In1 Pd2 Zr1 [Fm-3m] by HSE06 -> atomic volume 17.8 A^3/atom
Ti3TaO7 [C2221] by r2SCAN -> DOS within ~0.4 eV of E<sub>F</sub> 0.442 states/eV per atom, spin polarization near the Fermi level 80.85 %, highest spin moment of any atom 0.703 Bohr magnetons
Cd2 Mg1 S2 Te1 [P3m1] by r2SCAN -> lowest optical-branch frequency at the BZ center (negative for an imaginary mode) 32.81 1/cm
Ag1 Bi1 F6 Hg1 [P3] by PBEsol -> lowest optical-branch frequency at the BZ center (negative for an imaginary mode) 26.03 1/cm, average high-frequency dielectric constant 4.078, long-wavelength index of refraction (isotropic average) 2.019
ordered InAs<sub>0.5</sub>Sb<sub>0.5</sub> [Cm] by rSCAN -> calculated band gap 0.00 eV; vs lab value: InAs0.5Sb0.5 (alloy, zinc blende, F-43m): band gap = 0.11 eV (film, 5 K, magneto-infrared transmission)
CdZnSn2As4 [I-4], at 4.5 GPa by r2SCAN -> ΔV/V<sub>0</sub> -6.375 %
Ir2 Si3 Ti3 [P-62m] by PBEsol -> electrical resistivity at 300 K 55.7 μΩ cm
Cs1 O2 Y1 [P6<sub>3</sub>/mmc] by HSE06 -> calculated minimum direct energy gap 4.421 eV
Sr4 Te3 [R-3m], uniaxial [11-20] strain of -2% by r2SCAN -> strain-induced change in total energy 2.010 meV per atom, σ (uniaxial, tension positive) -0.791 GPa
Se1 Te5 Zn6 [P3m1] by PBEsol -> elastic tensor component C<sub>13</sub> 28.68 GPa, elastic tensor component C<sub>33</sub> 103.2 GPa, elastic tensor component C<sub>44</sub> 19.89 GPa, Poisson's ratio (Hill) 0.299, longitudinal sound velocity v<sub>l</sub> (polycrystalline) 3.839 km s⁻¹, transverse elastic wave velocity in the polycrystal 2.056 km s⁻¹
Be4ZrTi [Immm] by r2SCAN -> distance from Ti to its farthest first-shell neighbor 3.067 Å
In5Al2As4P3 [R3m] by r2SCAN -> calculated minimum direct energy gap 0.763 eV